Calculated properties

When GaSb (F-43m) is measured, the shear modulus is 34.2 GPa (isotropic average of measured elastic constants). When GaSb (cubic, F-43m) is measured, the Young's modulus is 76 GPa (298 K). We ran PBE on wurtzite GaSb in P63mc (remark: doubtful) and found that its shear modulus (Hill average) is 27.83 GPa, its Young's modulus (Hill average) is 69.17 GPa, its elastic constant C11 is 84.45 GPa, its elastic constant C12 is 30.89 GPa, its elastic constant C13 is 17.67 GPa and its elastic constant C33 is 101.8 GPa.
We ran MACE-MPA-0 (machine-learned potential) on Hf4TiCN4 in R3m (-1.5% biaxial strain in the (0001) plane) and found that its volume is 11.2 Å³ per atom.
When Ga₃AsSb₂ in Imm2 (in the In₃AsSb₂ lattice) is calculated with r2SCAN (remark: without LO-TO splitting), the highest zone-center phonon is 189 cm⁻¹.
We ran PBE+D3(BJ) on WMoS₂Se₂ in Cm ([001] axis strained uniaxially by +3.6%) and found that its lattice constant a is 12.47 Å, its lattice constant b is 3.195 Å, its lattice constant c is 11.54 Å, its density is 7.354 g/cm³, its mean distance to the nearest neighbour is 2.450 Å and its shortest distance from W to its first shell of neighbours is 2.408 Å.
We ran LDA on TiTaSi₂ in P6̄m2 and found that its formation energy is -0.46 eV per atom.
As measured, FePd (disordered fcc, Fm-3m) at ambient pressure has a saturation moment per atom of 1.5 μB (298 K, atomically disordered). When FePd in R3̄m (P = 3 GPa) is calculated with LDA (VWN), the magnetic moment is 1.56 μB per atom.
Experiment gives unstrained LiOH (PH4I type (B10), P4/nmm) a = 3.55, c = 4.33 Å. When LiOH in P4/nmm ([110] axis strained uniaxially by -0.8%) is calculated with PBE+D3(BJ) (remark: doubtful), the lattice constant c is 4.081 Å.
When Hf3GeO8 in P-43m (+2% biaxial strain in the (111) plane, other dimensions held) is calculated with PBE (remark: doubtful), the hole mass (harmonic mean over directions) is 1.880 m_e.